SnGe5 (space group C2/m); GGA-PBE; shortest distance between two atoms other than H: 2.483 Å
Fe2Ni3 (space group Immm); GGA-PBE; net magnetic moment: 1.43 μB/atom; vs experimental value: Fe0.4Ni0.6 (alloy, Fm-3m): saturation moment per atom = 1.5 μB (magnetisation)